Simulation summary

Compound; Symmetry; Case; Theory; Remark; Result; observed
Mo₄WTaP₆; Pmm2, No. 25; neutral hydrogen interstitial defect, 24-atom cell; vdW-DF-cx; -; electronic density of states near the Fermi level (within about 0.4 eV) 0.391 states/eV per atom; -
AlMn₂Sb(001) surface; P2₁, No. 4; 4.9 Å film; GGA-PBE; -; "mean nearest-neighbor separation 2.581 Å; slab thickness between the outermost nuclei 4.420 Å; shortest interatomic contact 2.553 Å"; -
ordered W₀.₅Mo₀.₅S₂; P-6m2, No. 187; -; B3LYP; doubtful: the step to a band edge, which was taken from another method's bands, may not hold here; "calculated largest energy gap near the Fermi level 1.865 eV; calculated E_gap (HOMO-LUMO) 1.865 eV"; W0.5Mo0.5S2 (alloy, P63/mmc): band gap 1.4 eV (photoluminescence at ambient conditions)
W2MoSi6; C222; V substituting for W, 1 in 8; LDA; doubtful: it includes the strain energy of another functional's geometry; substitution energy E_sub -0.8 eV; -
ordered InP₀.₅As₀.₅(100) surface; Pmn2₁, No. 31; 8.6 Å film; GGA-PBE; -; calculated smallest direct gap 1.005 eV; -
Zr4AlPb; P-6m2; (11-20) surface, 7.5 Å film; GGA-PBEsol; -; surface formation energy 1.6 J/m^2; -
SnHfO₄(010) surface; Cmmm, No. 65; 10.2 Å film; LDA; -; E_vac − E_VBM 7.2 eV; -
galena (PbS); Fm-3m; neutral Pb vacancy, 32-atom cell; GGA-PBE; -; "average outward breathing displacement of the defect's nearest neighbours 0.101 Å; largest atomic shift in the host crystal 0.101 Å"; -
WP(11-20) surface; P-6m2, No. 187; 9.6 Å film; GGA-PBEsol; -; electronic density of states near the Fermi level (within about 0.2 eV) 0.729 states/eV per atom; -
3R-MoSSe; -; sheet, 1 layer; r²SCAN+D3(BJ); doubtful; E_vac − E_VBM 5.5 eV; -
ordered In₀.₄Al₀.₆As₀.₈Sb₀.₂; Cm, No. 8; neutral native antimony interstitial, 30-atom cell; GGA-PBE; doubtful: the moment doesn't fit the electron count, so bands are partly filled on this k-mesh; calculated E_gap (HOMO-LUMO) 0.000 eV; -
ordered GaP₀.₆As₀.₄; R3m, No. 160; -; PET-MAD-S 1.6 (machine-learned potential); -; lowest optical phonon frequency at Γ (imaginary shown as negative) 48.07 cm-1; -
NiCoSi₄(001) surface; C2/m, No. 12; 19.3 Å film; LDA; -; electron work function 5.2 eV; -
rock-salt MgO; -; -; PBE+D3; -; incompressibility 152 GPa; bulk modulus 162 GPa (periclase, 298 K)
Pt3Pd2; R-3m; (10-11) surface, 7.1 Å film; GGA-PBEsol; -; surface formation energy 2.1 J/m^2; -
Al₆SbAs₅; P31m, No. 157; neutral arsenic-site vacancy (site 1 of 2), 36-atom cell; HSE; -; "calculated E_gap (HOMO-LUMO) 0.000 eV; highest spin magnetic moment among all atomic sites 0.095 μB"; -